First-principles data

crystal  symmetry  system  theory  remark  result  expt.
ZrTi6PtSi8  Pm  at 7.5 GPa  DFT-r2SCAN  -  longest distance from Pt to its first shell of neighbours 2.776 Å; change in volume -4.538 %  -
Ir2B3  C2/m  -0.75% uniaxial strain along [001]  RPBE  -  density of states within about 0.2 eV of the Fermi level 0.303 states/eV per atom  -
cubic Cr₄Al₁₃As₄  F4̄3m  -  DFT-PBE  -  lattice constant a 11.05 Å  -
monoclinic LuTa₃O₉  P2₁/m  -0.75% (100) biaxial strain  DFT-PBEsol  -  volume 12.0 Å³/atom  -
orthorhombic KLiAu₂S₂  Amm2  +1.6% (001) biaxial strain  DFT-PBE  doubtful  lattice constant a 6.534 Å  -
trigonal Ti₃O  P312  -  GFN1-xTB (tight binding)  -  density of states within about 0.4 eV of the Fermi level 2.615 states/eV per atom  -
tetragonal Sr₂ZrRuO₆  I4/m  -  DFT-PBEsol  -  density of states within about 0.2 eV of the Fermi level 0.268 states/eV per atom; spin polarisation near the Fermi level -96.19 %; largest spin moment on one atom 1.062 μB  -
tetragonal SrAl₂HfO₆  P4/mmm  -  DFT-r2SCAN  -  volume 9.9 Å³/atom  -
cubic thorium hexaboride (ThB₆)  Pm3̄m  -0.8% (001) biaxial strain  DFT-PBEsol  -  density of states within about 0.2 eV of the Fermi level 0.220 states/eV per atom; energy relative to the unstrained cell 2.232 meV/atom; mean in-plane stress, positive in tension -4.699 GPa  -
trigonal GaAlAsSb  P3m1  +1% [11̄00] uniaxial strain  DFT-PBE  -  energy relative to the unstrained cell 0.559 meV/atom; uniaxial stress, positive in tension 0.765 GPa  -
trigonal InGa₂N₃  P3m1  -  DFT (LDA)  -  shear modulus (Hill average) 83.70 GPa; Young's modulus (Hill average) 216.8 GPa; elastic constant C11 292.7 GPa; elastic constant C12 118.9 GPa; elastic constant C13 102.0 GPa  -
orthorhombic TiTaRuCo₅  Pmm2  -  DFT-PBEsol  -  density of states within about 0.2 eV of the Fermi level 1.158 states/eV per atom  -
orthorhombic HfSi₂O₆  C222  -  DFT-PBE  -  electron effective mass 0.57 m_e  -
WReO6  P4/mmm  +3% uniaxial strain along [001]  PET-OMAD-S (machine-learned potential)  -  volume 13.8 Å³/atom  -
Ti2NbTa2C5  R3m  -0.5% biaxial strain in the (10-10) plane  MACE-MPA-0 (machine-learned potential)  -  energy relative to the unstrained cell 1.089 meV/atom; mean in-plane stress, positive in tension -3.247 GPa  -
tetragonal Mg₂CdZnO₄  P4/mmm  -1% [110] uniaxial strain  DFT-PBE  -  energy relative to the unstrained cell 0.764 meV/atom; uniaxial stress, positive in tension -2.064 GPa  -
trigonal LaBMnO₅  P3₁  -  PBE+U  -  lattice constant a 7.056 Å; lattice constant c 6.949 Å  -
orthorhombic ordered Mg₀.₆₂₅Cd₀.₃₇₅S  P222  -  HSE06@PBE  -  theoretical smallest direct gap 3.412 eV  -
TiCo2Ni  R-3m  -  DFT-PBE  -  volume 11.7 Å³/atom  -
β-cobalt aluminide  -  +3% [111] uniaxial strain  SevenNet-0 (machine-learned potential)  -  volume 11.8 Å³/atom  -
β-Ga2O3  C2/m  +1% biaxial strain in the (100) plane  DFT-PBEsol  -  volume 10.7 Å³/atom  unstrained Ga2O3 (C2/m): volume = 10.44 Å³/atom (273 K, diffraction)
Bi2AuCuS4  Pm  -0.75% biaxial strain in the (001) plane  DFT-PBEsol  -  lattice constant a 6.337 Å; lattice constant b 3.971 Å; lattice constant c 7.045 Å; density 7.556 g/cm³; mean distance to the nearest neighbour 2.448 Å; shortest distance from Bi to its first shell of neighbours 2.735 Å  -
monoclinic HfMn₃Fe₃SiGe₅  P2  +0.8% (100) biaxial strain  DFT-PBEsol  -  volume 13.2 Å³/atom  -
GeSi3O8  C2/m  -  vdW-DF-C09  -  theoretical smallest direct gap 3.377 eV  -
AgO  P42/mmc  -  DFT-PBEsol  without LO-TO splitting  highest zone-center phonon 477 cm-1  -
tetragonal SnSrHf₂O₆  P4/mmm  under 12 GPa pressure  DFT (LDA)  -  theoretical band gap 3.12 eV  -
cubic thallium tantalum selenide (Tl₃TaSe₄)  I4̄3m  -  r2SCAN+rVV10  -  hole mass (harmonic mean over directions) 0.759 m_e  -
tetragonal lead titanate  P4mm  +0.75% (100) biaxial strain  GW (G₀W₀@PBE)  -  theoretical smallest direct gap 3.914 eV  -
cubic K₂AgMnF₆  Fm3̄m  -  DFT-PBE  -  density 3.634 g/cm³; mean distance to the nearest neighbour 2.224 Å; lattice constant a 8.658 Å; mean distance from the Mn site to its 6 nearest neighbours 1.963 Å  -
orthorhombic Ta₆NbC₇  Immm  -1% (010) biaxial strain  PET-OMat-S (machine-learned potential)  -  energy relative to the unstrained cell 5.301 meV/atom; mean in-plane stress, positive in tension -7.766 GPa  -
NaCl-type erbium arsenide  -  -  DFT-PBEsol  -  magnetic moment 1.37 μB/atom  -
hexagonal indium phosphide (InP)  P6₃mc  at the lattice parameters of InAs  DFT-PBE  -  lowest optical phonon at the zone centre (negative if imaginary) 55.53 cm⁻¹  -